Computed values

Task: estimate the DFT-r2SCAN result for Cs4 Ge1 S6 Si1 (Cm) (remark: doubtful).
Answer: conduction-band effective mass 2.00 m_e

Q: What does PET-OMat-S+D3(BJ) (machine-learned potential) give for ceria (CeO2) (Fm-3m)?
A: The Tr(κL)/3 at 300 K is 14.48 W/m-K and the isotopically pure lattice thermal conductivity κ_pure at 300 K, averaged over x, y and z is 14.50 W/m-K.
In the lab, CeO2 (Fm-3m) shows a thermal conductivity of 12.1 W/(m K) (ceramic, 99+% pure, density 7.0 g/cm3).

Task: estimate the DFT-r2SCAN result for Ba1 La2 S4 (Fd3̄m).
Answer: conduction-band effective mass 0.67 m_e

Task: estimate the DFT-PBEsol result for PoAlGaS4 (I-4).
Answer: incompressibility 21 GPa

Task: estimate the DFT-r2SCAN result for Cs1 I6 La1 Na2 (R3).
Answer: ε(0) 6.8

Task: estimate the DFT-PBEsol result for Ag2 Mg1 Se4 Sn1 (I4̄2m) (-0.5% biaxial strain in the (100) plane) (remark: without LO-TO splitting).
Answer: maximum zone-center phonon frequency (no LO-TO splitting) 273 1/cm

Q: What does DFT-PBEsol give for Cs2SiCl5Br (I4mm)?
A: The incompressibility is 11 GPa.

Task: estimate the DFT-r2SCAN result for Al1 B1 Ga3 N5 (R3m).
Answer: volume per atom 10.1 Å3/atom

Task: estimate the DFT-PBEsol result for Al4 C4 Si1 (P6₃mc) (+3% uniaxial strain along [1-100]).
Answer: calculated energy gap 0.80 eV
When unstrained Al4 C4 Si1 (hexagonal wurtzite-type Al4 C4 Si1, P63mc) is measured, the band gap is 2.5 eV (phase modulated spectroscopic ellipsometry).

Task: estimate the PET-OMAD-S (machine-learned potential) result for Nb1 Ni6 Ta1 (Cmmm).
Answer: polycrystalline shear modulus in the Voigt-Reuss-Hill approximation 102.9 GPa, Hill-averaged Young's modulus 266.6 GPa, maximum zone-centre phonon frequency ω_max of the modelled cell 260.7 1/cm, mixing energy relative to TaNi₃ and NbNi₃ in the I4/mmm structure -0.078 meV atom⁻¹, Poisson's ratio (Voigt–Reuss–Hill average) 0.296 and vL (polycrystal) 5.701 km/s

Task: estimate the DFT-HSE06 result for Ag1 Al1 Ge1 S4 (I4̄).
Answer: directional harmonic mean hole mass ⟨1/mh*⟩⁻¹ 1.166 m_e

Q: What does DFT-r2SCAN give for LiCoBr4 (I-4)?
A: The magnetic moment per atom is 0.00 μ_B/atom.